Within PET-OMat-S (machine-learned potential), SrCu2Ga [R-3m] is found to have a formation energy of -0.26 eV per atom.
Within PBE, GaAlNP (11-20) [R3m] (8.7 Å film) is found to have a mean distance to the nearest neighbour of 1.954 Å, a distance between the film's outermost nuclei of 7.773 Å and a shortest distance between two atoms of 1.736 Å.
body-centered tetragonal In (0 0 1) (9.0 Å film) was studied in PBEsol, where its mean distance to the nearest neighbour equals 3.300 Å and its distance between the film's outermost nuclei equals 6.883 Å.
Within LDA, the (111) surface of C [Fd-3m] (18.6 Å film, hydrogen-capped) is found to have an electron affinity of 1.00 eV.
Within rVV10, a free-standing 2D crystal of 3R-MoTe2 (3 layers) (remark: doubtful) is found to have an electron affinity of 4.13 eV. As measured, MoTe2 (P63/mmc) has an electron affinity of 4.14 eV (film, 5.6 nm, UPS valence edge combined with the Tauc gap).
Within PBEsol, Ru substituting for Ti (site 2 of 2) in CrTi2ZrN4 [P1] (1 in 8) is found to have a density of states within about 0.4 eV of the Fermi level of 0.334 states/eV per atom, a spin polarisation near the Fermi level of -25.04 %, a net spin moment of the cell of 4.126 μB and a largest spin moment on one atom of 1.589 μB.
Within LDA, a neutral nitrogen vacancy (site 5 of 8) in ordered Ge0.5Si2.5N4 [Pm] (28-atom cell, from the pure elements) (remark: doubtful: it includes the strain energy of another functional's geometry) is found to have a formation energy of 6.08 eV.
Cs4Ag2SbBi [Amm2] was studied in r²SCAN+rVV10, where its mean electron effective mass equals 0.23 electron masses.
Within r2SCAN, ordered CdTe0.75Se0.25 [P63mc] (remark: doubtful: it includes the strain energy of another functional's geometry) is found to have a formation energy of -0.60 eV per atom.
Within MACE-MPA-0 (machine-learned potential), beta-SbO2 (0 0 1) [C2/c] (9.1 Å film) is found to have a surface energy of 1.20 J/m².
IrSbTe (0 1 0) [Pca21] (12.8 Å film) was studied in PBE, where its ionization potential equals 4.86 eV.
A free-standing 2D crystal of β-GaS (2 layers) was studied in HSE06@PBE, where its computed smallest direct gap equals 3.102 eV. Measurements on bulk GaS (hexagonal, P63/mmc) find a smallest direct gap of 3.05 eV.